First-principles data

[PBE] Y2O3 (space group P21/m): speed of sound (shear waves, polycrystal) = 2.695 km/s, elastic Debye temperature θD = 375.9 K [expt.: Y2O3 (Ia-3): transverse speed of sound 3.67 km/s (polycrystal, 99.99% dense, ultrasonic pulse-echo), Debye temperature 460 K (approximate)]